DFT results

PtHgIn [P3m1], P3m1 order with 33% unlike pairs by r²SCAN → density 12.71 g/cm³, mean distance to the nearest neighbour 2.743 Å, lattice constant a 4.590 Å, lattice constant c 10.96 Å
ordered Na2S0.5Se0.5 [Amm2] by GGA-PBE → density 2.534 g/cm³, mean distance to the nearest neighbour 2.888 Å, lattice constant a 6.750 Å, lattice constant b 4.804 Å, lattice constant c 8.204 Å, mean distance from the Na site to its first shell of neighbours 3.009 Å
TaWSe4 [P-6m2] by rev-vdW-DF2 → density 8.826 g/cm³, mean distance to the nearest neighbour 2.575 Å, lattice constant a 3.376 Å, lattice constant c 12.97 Å, mean distance from the Se site to its 3 nearest neighbours 2.575 Å; vs expt.: W0.50Ta0.50Se2 (alloy, CdCl2 type, R-3m): density 8.999 g/cm³ (powder, X-ray density)
In4PAs3 [Cm] by GGA-PBE → density 5.156 g/cm³, mean distance to the nearest neighbour 2.631 Å, lattice constant a 14.38 Å, lattice constant b 4.336 Å, lattice constant c 7.504 Å, β of the conventional cell 100.1 °
Ge2N2O [Cmc21] by GGA-PBEsol → density 4.538 g/cm³, mean distance to the nearest neighbour 1.790 Å, lattice constant a 9.344 Å, lattice constant b 5.784 Å, lattice constant c 5.126 Å, mean distance from the Ge site to its 4 nearest neighbours 1.816 Å; vs expt.: a = 9.312, b = 5.755, c = 5.105 Å (diffraction, on the paper's own axes)
CaHfH6 [C2/m] by LDA → density 6.288 g/cm³, mean distance to the nearest neighbour 1.968 Å, lattice constant a 6.419 Å, lattice constant b 3.234 Å, lattice constant c 6.409 Å, β of the conventional cell 116.9 °
ordered ZrS1.5Te0.5 [P3m1] by PBE+D3(BJ) → density 4.822 g/cm³, mean distance to the nearest neighbour 2.625 Å, lattice constant a 3.593 Å, lattice constant c 12.51 Å, mean distance from the Zr site to its 6 nearest neighbours 2.661 Å
CdHg2Se2Te [Imm2] by GGA-PBEsol → density 9.100 g/cm³, mean distance to the nearest neighbour 2.814 Å, lattice constant a 4.078 Å, lattice constant b 5.774 Å, lattice constant c 12.39 Å, mean distance from the Hg site to its 6 nearest neighbours 2.906 Å
VCo2PdSi2 [P21/m] by GGA-PBEsol → density 7.677 g/cm³, mean distance to the nearest neighbour 2.319 Å, lattice constant a 5.861 Å, lattice constant b 3.555 Å, lattice constant c 6.881 Å, β of the conventional cell 90.41 °
ZnGeN2 [P-6m2] by PBE+D3(BJ) → density 5.319 g/cm³, mean distance to the nearest neighbour 1.879 Å, lattice constant a 3.254 Å, lattice constant c 5.653 Å, mean distance from the Ge site to its 3 nearest neighbours 1.879 Å
wurtzite CuI [P63mc] by r²SCAN → density 5.798 g/cm³, mean distance to the nearest neighbour 2.603 Å, lattice constant a 4.244 Å, lattice constant c 6.994 Å, mean distance from the I site to its 4 nearest neighbours 2.607 Å; vs expt.: a = 4.31 Å (hP4); CuI (F-43m): density 5.62 g/cm³ (288 to 298 K)
PtAg [P-6m2] by GGA-PBEsol → density 16.08 g/cm³, mean distance to the nearest neighbour 2.758 Å, lattice constant a 2.758 Å, lattice constant c 4.750 Å, mean distance from the Pt site to its 12 nearest neighbours 2.808 Å
fcc Cu by GGA-PBEsol (remark: doubtful) → density 9.302 g/cm³; vs expt.: density 8900 kg/m³ (300 K)
As2Sb2SeTe5 [Cm] by PBE+D3(BJ) → density 6.503 g/cm³, mean distance to the nearest neighbour 2.738 Å, lattice constant a 14.54 Å, lattice constant b 4.085 Å, lattice constant c 9.600 Å, β of the conventional cell 96.00 °
GeGaSbSe4 [I-4m2] by GGA-PBEsol → density 5.781 g/cm³, mean distance to the nearest neighbour 2.598 Å, lattice constant a 5.567 Å, lattice constant c 10.75 Å, mean distance from the Ga site to its 6 nearest neighbours 2.697 Å
ordered CGe0.5Si0.5 [C2/m] by r²SCAN → density 4.308 g/cm³, mean distance to the nearest neighbour 1.773 Å, lattice constant a 5.060 Å, lattice constant b 6.282 Å, lattice constant c 6.178 Å, β of the conventional cell 101.6 °